We ran r2SCANh on NaBiSe₂ [R-3m, No. 166] and found that its formation energy from the elements is -0.86 eV per atom.
When MnV2O5 [Cmcm] is calculated with r2SCANh, the formation energy from the elements is -2.59 eV per atom.
We ran r²SCAN on MgZn₂N₂ [P-3m1, No. 164] and found that its formation energy from the elements is -0.32 eV per atom.
We ran r²SCAN on Ti₁₅RuS₃₂ [R-3m, No. 166] and found that its formation energy from the elements is -1.40 eV per atom.
We ran r²SCAN on Y₃InO₆ [Ia-3, No. 206] and found that its formation energy from the elements is -3.34 eV per atom.
We ran r²SCAN on ordered Hg₀.₄Cd₀.₄Zn₀.₂Te [I-4m2, No. 119] and found that its formation energy from the elements is -0.41 eV per atom.
We ran r²SCAN on BaAg₃Al₂ [Cmcm, No. 63] and found that its formation energy from the elements is -0.29 eV per atom.
When SrRu [Pm-3m] (no spin) is calculated with r²SCAN, the formation energy from the elements is 0.94 eV per atom.
We ran r²SCAN on Y4Sb3Se [Cmmm] and found that its formation energy from the elements is -1.56 eV per atom.
When LaMgPd [P-62m, No. 189] is calculated with r²SCAN, the formation energy from the elements is -0.66 eV per atom.
When Sc₆GeTe₅ [C2/m, No. 12] is calculated with r2SCAN+rVV10, the formation energy from the elements is -1.31 eV per atom.
When Bi2Sn3Se6 [R-3m] is calculated with r2SCAN+rVV10, the formation energy from the elements is -0.44 eV per atom.
We ran r²SCAN on Rh3Pb2Sb [P6/mmm] and found that its formation energy from the elements is -0.17 eV per atom.
When CaBe7Sn8Sb16 [I-4] is calculated with HSEsol, the formation energy from the elements is -0.04 eV per atom.
We ran r²SCAN on Hf₂ZrSb [Cmcm, No. 63] and found that its formation energy from the elements is -0.49 eV per atom.
When SrZrGe₂O₇ [P2₁/c, No. 14] is calculated with HSE, the formation energy from the elements is -2.54 eV per atom.
We ran r2SCAN+rVV10 on Ba₅Cd₂Sb₄O₂ [C2/m, No. 12] and found that its formation energy from the elements is -1.56 eV per atom.
We ran r²SCAN on Na₂Pd₃Tl [R-3m, No. 166] and found that its formation energy from the elements is -0.27 eV per atom.
When ordered Gd₃Ga₀.₈₇₅Al₀.₁₂₅O₆ [Cm, No. 8] is calculated with r²SCAN, the formation energy from the elements is -3.38 eV per atom.
When MnNi₇ [P4/mmm, No. 123] is calculated with r²SCAN, the formation energy from the elements is -0.09 eV per atom.
When CuGeAsTe [I212121] is calculated with r2SCAN+rVV10, the formation energy from the elements is -0.04 eV per atom.
When ScCoC₂ [P4/nmm, No. 129] is calculated with r²SCAN, the formation energy from the elements is -0.35 eV per atom.
When TaNi₃ [P2₁/m, No. 11] is calculated with r²SCAN, the formation energy from the elements is -0.34 eV per atom.
We ran r2SCAN+rVV10 on B19 MoPt and found that its formation energy from the elements is -0.35 eV per atom.
Experiment gives CdTiO3 (R-3) a formation enthalpy of -1231 kJ/mol (298 K, Barin's thermochemical tables). We ran HSE on ilmenite-type cadmium titanium oxide and found that its formation energy from the elements is -2.39 eV per atom.
When UB4 (P4/mbm) is measured, the formation enthalpy is -245.7 kJ/mol (298 K). We ran r²SCAN on UB₄ (uranium tetraboride) [P4/mbm, No. 127] and found that its formation energy from the elements is -0.56 eV per atom.
We ran r2SCANh on La₁₂Ag₃MgGe₄S₂₈ [P3, No. 143] and found that its formation energy from the elements is -1.83 eV per atom.
When AgZn₂AlSe₄ [I-4, No. 82] is calculated with r²SCAN, the formation energy from the elements is -0.78 eV per atom.
We ran r²SCAN on Nb₄Au [R-3m, No. 166] and found that its formation energy from the elements is 0.05 eV per atom.
We ran r²SCAN on Ag₂ZnSiTe₄ [I-4, No. 82] and found that its formation energy from the elements is -0.23 eV per atom.
We ran HSE on Sc₃MoO₆ [R-3, No. 148] and found that its formation energy from the elements is -3.19 eV per atom.
When Sr3CuAg2 [Pnma] is calculated with r2SCAN+rVV10, the formation energy from the elements is -0.17 eV per atom.